Mg₃MnO₄ (Pmmm), under biaxial strain of -1.6% in the (010) plane
functional: DFT (PBEsol)
mean atomic volume: 9.5 Å³ per atom

Sr₂CdGeN (P2₁/m)
functional: r2SCAN meta-GGA
mean atomic volume: 25.0 Å³ per atom

Ba₂TiNbO₆ (P4/mmm)
functional: DFT-LDA
mean atomic volume: 12.9 Å³ per atom

C₁₂H₁₆Cl₂CuN₄O₂ (P-1)
functional: r2SCAN+D3(BJ)
mean atomic volume: 9.7 Å³ per atom
lab value: volume = 10.06 Å³/atom (123 K, diffraction)